First-principles data

Crystal & Symmetry & Case & measured & Theory & Remark & Result \\
\hline
h-TiAl$_{2}$ & - & - & - & r²SCAN & without LO-TO splitting & top optical phonon 362 cm-1 \\
Al$_{3}$Si & Pm-3m & same cell size and shape as Al$_{3}$Ge & - & WC & doubtful & density of states within about 0.2 eV of the Fermi level 0.455 states/eV per atom; mean Fermi velocity 9.907 10⁵ m/s \\
ZrSn$_{3}$Te$_{8}$ & R-3m & - & - & r2SCAN+D3(BJ) & without LO-TO splitting & top optical phonon 195 cm-1 \\
SrRhSn & P4/nmm & - & - & BEEF-vdW & - & energy of formation -0.61 eV/atom \\
chalcopyrite CdSnAs$_{2}$ & - & - & formation enthalpy = -60.7 kJ/mol, or -0.157 eV/atom & PBEsol & - & energy of formation -0.09 eV/atom \\
Y2PtAl & Amm2 & - & - & r²SCAN & - & density of states within about 0.2 eV of the Fermi level 0.909 states/eV per atom; mean Fermi velocity 2.574 10⁵ m/s; Drude plasma energy (mean over directions) 2.857 eV; resistivity times mean free path, ρλ (mean over directions) 18.76 10⁻¹⁶ Ω m² \\
Ga$_{2}$AlBAs$_{4}$ & P3m1 & - & - & r²SCAN & without LO-TO splitting & top optical phonon 614 cm-1 \\
cubic spinel Zn$_{2}$GeO$_{4}$ & Fd-3m & - & Zn2GeO4 (R-3): band gap = 4.4 eV (powder, diffuse reflectance) & HSE06 & - & theoretical band gap 3.47 eV \\
Al$_{5}$P$_{2}$As$_{2}$Bi & R3m & biaxially strained by -1.5% in the (0001) plane, cell otherwise fixed & - & r²SCAN & - & density of states within about 0.2 eV of the Fermi level 0.068 states/eV per atom; energy relative to the unstrained cell 5.811 meV/atom; mean in-plane stress, positive in tension -2.737 GPa \\
NbRh$_{2}$Cu & P4/mmm & - & - & PBEsol & - & volume 13.8 Å³/atom \\
ScZr4Cd & Cmmm & - & - & PBEsol & doubtful: the average over energy may be far from the value at the Fermi level itself, and can even change the other way & density of states within about 0.2 eV of the Fermi level 1.243 states/eV per atom \\
ThSi2-type YSi2 & I41/amd & - & YSi2 (phase not stated): band gap = 0 eV (metallic, no gap) & rMS-RPBEl & - & theoretical band gap 0.00 eV \\
KNa2VO4 & I-42m & at 2.5 GPa & - & HSE06 & - & lattice constant a 5.685 Å; lattice constant c 7.135 Å; density 2.881 g/cm³; mean distance to the nearest neighbour 1.975 Å; shortest distance from Na to its first shell of neighbours 2.255 Å; longest distance from Na to its first shell of neighbours 2.255 Å \\
CuBC$_{4}$N$_{4}$ & P-43m & - & - & N12 & - & volume 15.5 Å³/atom \\
YTiRh$_{2}$ & P4/mmm & - & - & HSE06 & - & energy of formation -0.95 eV/atom \\
Y$_{4}$ZnGa$_{3}$ & P4/mmm & - & - & HISS & - & theoretical band gap 0.00 eV \\
ordered Mg$_{0.5}$Hg$_{0.5}$Te & P-4m2 & -0.5% biaxial strain parallel to (001) & - & r²SCAN & - & volume 34.5 Å³/atom \\
ZrGeO$_{4}$ & Cmmm & +1.5% biaxial strain parallel to (001) & - & r2SCANh & - & theoretical band gap 2.85 eV \\
ordered SrAs$_{0.25}$P$_{2.75}$ & P1 & - & - & optB88-vdW & - & mean electron mass 0.65 m_e \\
YInSe$_{2}$ & Amm2 & - & - & r2SCAN+SOC & doubtful: the gap is so narrow that the bands may be inverted & hole mass (harmonic mean over directions) 0.079 m_e \\
Pt$_{5}$IrGe$_{2}$Si & Amm2 & - & - & HSE06 & - & volume 15.1 Å³/atom \\
ZnMoN$_{2}$ & P6$_{3}$mc & - & - & PET-OMat-S (machine-learned potential) & - & energy of formation -0.34 eV/atom \\
AgSF$_{6}$ & Fm-3m & - & - & r²SCAN & - & density 3.095 g/cm³; mean distance to the nearest neighbour 1.811 Å; lattice constant a 8.168 Å; mean distance from the S site to its 6 nearest neighbours 1.734 Å \\
Sc$_{6}$Co$_{3}$NiZn$_{2}$ & I4mm & - & - & PBEsol & - & density of states within about 0.4 eV of the Fermi level 0.641 states/eV per atom; spin polarisation near the Fermi level 2.74 %; shear modulus (Hill average) 48.00 GPa; Young's modulus (Hill average) 125.1 GPa; highest zone-centre vibration of the computed cell 284.8 cm⁻¹; largest spin moment on one atom 0.457 μB \\
ordered ZrCuGe$_{0.5}$Si$_{0.5}$P & P-4m2 & - & - & PET-MAD-S 1.6 (machine-learned potential) & - & volume 15.5 Å³/atom \\
ZrSn$_{2}$GeO$_{8}$ & I-4 & - & - & HSE06 & - & theoretical smallest direct gap 4.086 eV \\
TaPt & Pmma & -1% axial strain in the [001] direction & - & MACE-MPA-0 (machine-learned potential) & - & volume 16.4 Å³/atom \\
hexagonal-diamond Ge & P6$_{3}$/mmc & +2.4% biaxial strain parallel to (0001) & - & PBEsol & - & energy relative to the unstrained cell 12.34 meV/atom; mean in-plane stress, positive in tension 3.486 GPa \\
InBr$_{2}$Cl & C2 & - & - & r2SCAN+D4 & - & volume 30.2 Å³/atom \\
Sr$_{2}$SnO$_{2}$SeS & Cm & - & - & PET-OMAD-S (machine-learned potential) & - & volume 20.4 Å³/atom \\
CaO$_{2}$ & C2/c & +3% axial strain in the [010] direction & unstrained CaO2 (tetragonal, I4/mmm): refractive index = 1.895 (at 589 nm) & r²SCAN & - & lowest optical phonon at the zone centre (negative if imaginary) 171.3 cm⁻¹; mean electronic relative permittivity 3.193; long-wavelength refractive index (mean over directions) 1.787 \\
GaPbIO$_{6}$ & P312 & - & - & PBEsol & - & hole mass (harmonic mean over directions) 0.638 m_e; shear modulus (Hill average) 44.81 GPa; Young's modulus (Hill average) 117.3 GPa; elastic constant C11 210.4 GPa; elastic constant C12 103.6 GPa \\